La2Al3SiH2 (Imm2) | DFT-r2SCAN | volumetric mass density 4.48 g/cm^3 | formation energy with respect to competing phases 45 meV/atom | cohesive energy per atom 4.04 eV per atom | DOS at the Fermi level 0.37 per eV per atom
GdScRh2 (P4/mmm) | DFT-PBE | net magnetization 0.00 Bohr magnetons per atom
ScCo3B2 (No. 191), NSP calculation | DFT-r2SCAN | volumetric mass density 6.72 g/cm^3 | cohesive energy per atom 5.55 eV per atom | DOS at the Fermi level 0.513 per eV per atom
Cs3Ba2Pa3O11 (P4/mmm) | DFT-r2SCAN | E_f -3.20 eV per atom
Ni4FeO5 (C2/m) | r2SCAN+U | net magnetization 0.00 Bohr magnetons per atom
BaFe2N2 (I4/mmm) | DFT-r2SCAN | volumetric mass density 6.69 g/cm^3 | formation energy with respect to competing phases 115 meV/atom | cohesive energy per atom 4.53 eV per atom | DOS at the Fermi level 0.18 per eV per atom
LiScS2 (No. 164) | DFT-r2SCAN | volumetric mass density 2.67 g/cm^3 | formation energy with respect to competing phases 28 meV/atom | cohesive energy per atom 4.87 eV per atom
BaTbAgTe3 (No. 63) | DFT-r2SCAN | E_f -1.50 eV per atom
LaCoNi4 (Cmmm) | DFT-r2SCAN | net magnetization 0.54 Bohr magnetons per atom
LiY2CuGe2 (No. 11) | DFT-r2SCAN | net magnetization 0.00 Bohr magnetons per atom
HfOBr2 (No. 194) | r2SCAN+rVV10 | E_f -2.29 eV per atom
EuOs4Si4 (I4/mmm) | DFT-r2SCAN | elastic shear modulus 104 GPa | modulus of elasticity 266 GPa
LaNd2Ta3O12 (No. 4) | r2SCAN+rVV10 | volumetric mass density 8.04 g/cm^3 | formation energy with respect to competing phases 18 meV/atom
α-SrCr2O4 | DFT-r2SCAN | volume 12.5 Å³/atom [observed: volume = 12.51 Å³/atom (diffraction)]
La2MgBe2O6 (R-3m) | DFT-r2SCAN | high-frequency dielectric constant ε∞ (r2SCAN) 4.23
HgP2N4 (I-4) | DFT-HSE06 | calculated minimum vertical gap between the valence and conduction bands 4.50 eV